First-principles data

Crystal  Space group  Case  Method  Remark  Result  experiment
Hg₄GaVO₈  F222, orthorhombic  sheared by +3.6% between the [001] and [010] axes  PBE+D3(BJ)  doubtful: the differences between the cells may be largely numerical noise or rounding  harmonic mean of the directional hole effective masses 3.134 m_0  -
Rb₃NbO₈  I-42m, tetragonal  -  DFT (r2SCAN)  doubtful  harmonic mean of the directional hole effective masses 4.788 m_0  -
TeSe₂  P4₃2₁2, tetragonal  -  HSE06@PBE  -  calculated smallest direct gap 1.461 eV  -
NbMoAl10  R-3  -  DFT-PBEsol  -  a 4.961 Å; c 26.29 Å; calculated density 4.077 g/cm^3; mean nearest-neighbour (NN) spacing 2.709 Å  -
Zn₄SnS₆  Cc, monoclinic  -  DFT-PBE  -  harmonic mean of the directional hole effective masses 0.500 m_0  -
Sc₃InN₄  R-3m, rhombohedral  -  PW91  -  calculated band-gap energy 0.7 eV  -
MnRuZn₃Sn₂  Pnma, orthorhombic  -  DFT-PBE  -  net magnetization 0.4 μB/atom  -
Cs₂KCrO₃  P2₁3, cubic  -  DFT (r2SCAN)  -  calculated band gap on the k-point mesh, which may exceed the true gap (0 if below 0.1 eV) 0.99 eV  -
CdV₂P₄O₁₄  P-1, triclinic  -  PBE+U  -  ΔHf -2.6 eV atom⁻¹  -
Zr₂S₃Se  P3m1, trigonal  -  PBE+D3(BJ)  -  calculated band-gap energy 0.4 eV  -
Pb₆S₃Se₂Te  P4/mmm, tetragonal  1 GPa  DFT-PBEsol  -  relative volume change -1.761 %  -
HfTiS4  P-4m2  -  DFT (r2SCAN)  -  ΔHf -1.3 eV atom⁻¹  -
Sn₂CGe  Pm, monoclinic  3 GPa  optB88-vdW  -  V/N 20 Å³ per atom  -
KLaTi₂O₆  Amm2, orthorhombic  sheared by +2.4% between the [001] and [100] axes  PBE+U  -  me* 1.08 m_0  -
Ga2AlPAs2  I-4m2  +3% biaxial strain in the (001) plane, other dimensions held  HSE06@PBE  -  calculated band-gap energy 1.2 eV  -
LuHf₂Zr  Pmm2, orthorhombic  -  SevenNet-0 (machine-learned potential)  -  ΔHf 0.1 eV atom⁻¹  -
SnPtS4  P2/m  +2% biaxial strain in the (100) plane  PBE+D3(BJ)  -  calculated smallest direct gap 0.844 eV  -
Ge₅HfN₈  Pm, monoclinic  -  rev-vdW-DF2  doubtful  harmonic mean of the directional hole effective masses 1.444 m_0  -
NaCrF₃  Cmcm, orthorhombic  -  DFT-PBE  -  ΔHf -2.4 eV atom⁻¹  -
ZrTaCN  P4/mmm, tetragonal  -  DFT-PBEsol  without LO-TO splitting  highest Γ-point phonon frequency 616 cm-1  -
MoRu  P-6m2  +0.8% biaxial strain in the (0001) plane  DFT-PBEsol  -  lowest q = 0 optical phonon frequency ν_opt (minus sign if imaginary) 137.2 cm-1  -
MoZrS₄  -  2D slab, keeping the HfZrS₄ lattice  DFT-PBE  -  net magnetization 0.3 μB/atom  -
wurtzite CdS  P63mc  -  DFT (r2SCAN)  -  C33 92.64 GPa; C44 14.78 GPa; Poisson's ratio (Voigt–Reuss–Hill average) 0.372; polycrystalline longitudinal elastic wave velocity vl 4.200 km/s; aggregate shear-wave velocity VS 1.895 km/s; Debye temperature ΘD from the average sound velocity 216.1 K  C33 = 91.83 GPa (wurtzite, single crystal, 300 K, adiabatic), C44 = 15 GPa, Poisson's ratio = 0.364 (isotropic average of measured elastic constants), longitudinal speed of sound = 4.5 km/s (300 K), transverse speed of sound = 1.8 km/s (300 K), Debye temperature = 219 K (wurtzite, 0 K)
VSn₂S₃Se₃  P3m1, trigonal  -  PBE+D3(BJ)  -  calculated density 5.194 g/cm^3; mean nearest-neighbour (NN) spacing 2.561 Å; a 3.636 Å; c 17.36 Å; average distance from the V site to its 6 nearest neighbors 2.492 Å  -